Calculated properties

We ran SevenNet-l3i5 (machine-learned potential) on Li₂NbAsO₆ (R3, No. 146) and found that its Voigt–Reuss–Hill shear modulus is 33.72 GPa, its Young's modulus E in the Hill approximation is 88.65 GPa, its c11 is 206.5 GPa, its c12 is 98.23 GPa, its c13 is 20.54 GPa and its c33 is 102.6 GPa. We ran GGA-PBE on matlockite (PbFCl) (P4/nmm, No. 129) (-3% uniaxial deformation along [001]) and found that its average volume per atom is 21 Å^3/atom. In the lab, unstrained PbFCl (P4/nmm) shows a volume of 20.32 Å³/atom (diffraction).